DFT results

Crystal, Space group, measured, Method, Calculated minimum direct energy gap [eV]
Li₂MgGeO₄ (lithium magnesium germanate), P4₁22, "Li2MgGeO4 (orthorhombic Pmn2_1, Pmn21): band gap 5.47 eV (powder, 300 K, diffuse reflectance spectroscopy)", DFT-HSE06, 6.35
TlPb2O2Br3, C2/m, -, r²SCAN+rVV10, 2.25